Simulation summary

Crystal & Space group & System & experiment & Theory & Computed direct gap Eg,dir [eV] \\
\hline
WS2 & - & sheet & - & LDA (VWN) & 1.930 \\
WMoS₂Se₂ & Pm, No. 6 & uniaxial strain ∥ [100]: +4.5% & WMoS2Se2 (alloy, P63/mmc): optical gap = 1.74 eV (nanostructure, UV-Vis absorbance) & DFT (r2SCAN) & 1.562 \\
Ge₃Si₃N₈ & P6̄, No. 174 & - & - & HSEsol & 4.443 \\
Ga₈Te₃Se₃S₂ & P3m1, No. 156 & - & - & HSE06@PBE & 0.823 \\
MgZnSi₂N₄ & P2₁, No. 4 & uniaxial strain ∥ [001]: -4.5% & - & HSE06@PBE & 5.240 \\
FeSi-type RuSi & P213 & - & band gap = 0.26 eV (electrical transport) & HSEsol & 0.930 \\
orthorhombic KNbO₃ & - & initial space group Amm2 & - & GW (G0W0 from PBE) & 4.497 \\
gamma-Mg₂SiO₄ & - & - & Mg2SiO4 (Pnma): optical gap = 8.4 eV (optical absorption and reflectivity) & PBE0 & 7.407 \\
Ga₃PAs₂ & P3m1, No. 156 & - & - & LDA (VWN) & 0.808 \\
Ca₂ZrTiO₆ & P4/mmm, No. 123 & - & - & HSEsol & 3.461 \\
InAlSb₂ & P4̄m2, No. 115 & uniaxial strain ∥ [100]: +0.5% & - & mBJ & 1.165 \\
YScInN₃ & P3m1, No. 156 & - & - & hybrid DFT (HSE06) & 3.082 \\
Ge₂As₂STe₄ & R3m, No. 160 & (0001) in-plane biaxial strain of +2% & - & rev-vdW-DF2 & 0.396 \\
wurtzite BeTe & - & ε = +1.5% along [112̄0], all other strain components zero & unstrained BeTe (zinc blende, F-43m): smallest direct gap = 4.1 eV (300 K, optical reflection) & DFT (PBE) & 2.653 \\
TaSbO₅ & P2/m, No. 10 & - & - & HSE06@PBE & 3.281 \\
In₂SnSiO₇ & Cm, No. 8 & - & - & HSE06@PBE & 3.768 \\